Computed values

Crystal; Symmetry; System; Functional; Remark; Result; experiment
ZnTe; F-43m; -; r2SCAN; -; mean atomic volume 28.6 Å^3/atom; volume 28.08 Å³/atom (diffraction)
SnC; P63mc; -; PBE0@PBE; -; calculated E_gap 2.30 eV; -
WSeTe; No. 156; -; optB88-vdW; doubtful; DOS within ~0.2 eV of EF 0.335 states/eV per atom; -
BiSb3Te6; R3m; +1% uniaxial strain along [1-100], other dimensions held; PBE+D3(BJ); -; "strain energy Es 0.771 meV atom⁻¹; uniaxial stress σ (positive in tension) 0.771 GPa"; -